Computed values

PBE predicts that an isolated sheet of TiS2 in #194 (1 layer thick) has a calculated energy gap of 0.74 eV. Experiment gives TiS2 (P-3m1) a band gap of 1.0 eV (film, 1 layer, ARPES).

PBEsol predicts that Sr2PrSbO6 in #225 has a net magnetization of 0.20 Bohr magnetons per atom.

r2SCAN gives a neutral Pb vacancy in Pb2FeTaO6 in Fm-3m (40-atom cell) (remark: not the ground state) a net μ_spin per cell of 18 Bohr magnetons and a largest on-site spin moment of 3.705 Bohr magnetons.

PBE predicts that corundum-type In2O3 has a formation energy of -1.55 eV per atom. As measured, it has a formation enthalpy of -925.92 kJ/mol (α, 298 K).

SevenNet-l3i5 (machine-learned potential) predicts that a neutral nickel-on-silicon antisite (Ni_Si) in NiSi2 in #225 (supercell size: 24 atoms, chemical potential limit: Ni-rich) has a formation energy E_f of -1.18 eV.

PBEsol predicts that a germanium-on-aluminum substitution (Ge_Al) in AlBN2 in #156 (1 out of 9) has a substitutional energy of 4.80 eV.

HSE06 gives a neutral vacancy on the scandium sublattice (V_Sc) (site 2 of 3) in Sc5Al2N7 in #12 (42 atoms per supercell) (remark: doubtful) a net μ_spin per cell of 0.500 Bohr magnetons and a largest on-site spin moment of 0.237 Bohr magnetons.

r2SCAN gives a bromine-on-sulfur substitution (Br_S) in a sheet of SnS2 (1 out of 24) (remark: doubtful: it includes the strain energy of another functional's geometry) a substitutional energy of 0.08 eV.

HSEsol gives the (100) surface of Sr2FeO3Cl in P4/nmm (5.8 Å film) (remark: not the ground state) a net magnetization of 0.71 Bohr magnetons per atom.

r2SCAN predicts that a boron-on-silicon substitution (B_Si) (site 3 of 4) in SiC in #8 (1 out of 16) has a cell length a of 11.33 Å, a b-axis length of 3.042 Å, a lattice parameter c of 5.066 Å, a ⟨d⟩ from the doped site to its 4 NNs of 1.737 Å and a volume change per atom of -2.219 %.

SevenNet-l3i5 (machine-learned potential) gives HfTaSi in #69 a V/N of 17.4 Å³/atom.

PBE+D3 gives the zinc blende AlAs(110) surface (slab thickness = 10.0 Å) a CBM depth below vacuum of 4.46 eV. When AlAs (F-43m) is measured, the electron affinity is 3.5 eV (300 K).

r2SCAN predicts that the (110) surface of LaBi2 in Cmce (9.2 Å film) has a work function of 3.49 eV.

HSE06@PBE gives the ordered Na2S0.5Se0.5(101) surface in #123 (slab thickness = 11.5 Å) a calculated direct gap Eg,dir of 3.106 eV.

PBEsol gives a (101) film of Hf2Ge (about 8 Å thick, with Zn for the outermost Hf) a density of states within about 0.2 eV of the Fermi energy of 0.487 states/eV per atom.

HSE06@PBE predicts that the ordered Ge0.5Si0.5O2(110) surface in #20 (slab thickness = 5.1 Å) has a calculated energy gap of 5.98 eV.

PBE0@PBE predicts that the theta-Al2O3(100) surface (slab thickness = 11.6 Å) has a calculated direct gap Eg,dir of 6.957 eV. As measured, bulk Al2O3 (α, R-3c) has a band gap of 8.8 eV (300 K).

PBEsol predicts that AlGaO3 in #161 has a calculated energy gap of 3.89 eV. Measurements on AlGaO3 (alloy, R-3c) find a band gap of 6.45 eV (film, XPS energy-loss onset).

LDA predicts that the zinc blende GaSb(110) surface (slab thickness = 17.6 Å) (remark: doubtful: it includes the strain energy of another functional's geometry) has an E_surf of 0.66 J/m^2.

rev-vdW-DF2 predicts that Ge3SnSi2N8 in #6 has a formation energy of -0.27 eV per atom.

PBE gives a neutral vacancy on the silicon sublattice (V_Si) (site 2 of 2) in PdNiSi2 in #31 (32 atoms per supercell) a density of states within about 0.4 eV of the Fermi energy of 0.290 states/eV per atom.

PBEsol predicts that orthorhombic YMnO3 in Pnma has a net magnetization of 0.80 Bohr magnetons per atom. In experiments on YMnO3 (hexagonal, P63cm), the saturation moment per atom is 0.04 μB (in a saturating field, average per Mn over oxygen-deficient strained film on Al2O3 with coexisting ferromagnetic and antiferromagnetic regions, SQUID magnetometry).

PBEsol+D3(BJ) gives the Al3InAsSb3(11-20) surface in #160 (slab thickness = 8.7 Å) (remark: doubtful: it includes the strain energy of another functional's geometry) an E_surf of 1.08 J/m^2.

PBEsol gives cubic BaSnO3 in Pm-3m a V/N of 14.1 Å³/atom. Experiment gives it a volume of 13.87 Å³/atom (diffraction).

PBEsol gives the (11-20) surface of GeSnSSe in R3m (6.0 Å film) a mean nearest-neighbor separation of 2.480 Å, a slab thickness d between the centres of the outermost atoms of 3.959 Å and a shortest nearest-neighbor distance of 2.333 Å.

PBEsol predicts that a neutral Na vacancy (site 2 of 3) in Na5ReO6 in C2/m (36-atom cell) has an average outward displacement of the defect's nearest neighbors of 0.067 Å and a largest displacement magnitude among host-lattice atoms of 0.199 Å.

PBE+D3(BJ) predicts that an isolated sheet of BiTeCl in #186 (4 ML) has a calculated energy gap of 0.00 eV. Experiment gives bulk BiTeCl (polar hexagonal layered, P63mc) a band gap of 0.7 eV (optical spectroscopy).

r2SCAN gives a (001) film of YN (about 7 Å thick) a VBM depth below vacuum of 3.27 eV.

PBEsol predicts that a neutral vacancy on the gallium sublattice (V_Ga) in InGaBP3 in #156 (24 atoms per supercell) (remark: doubtful) has a net μ_spin per cell of 0.443 Bohr magnetons and a largest on-site spin moment of 0.037 Bohr magnetons.

r2SCAN gives a gold-on-nickel substitution (Au_Ni) in PdNi in #187 (1 out of 18) (remark: doubtful: it includes the strain energy of another functional's geometry) a substitutional energy of -0.50 eV.

LDA predicts that an isolated sheet of Janus PtSSe in #156 (3 ML) (remark: doubtful) has a CBM depth below vacuum of 5.79 eV.

PBE+D3(BJ) gives TaMo3S8 in #187 a density of states within about 0.4 eV of the Fermi energy of 0.174 states/eV per atom.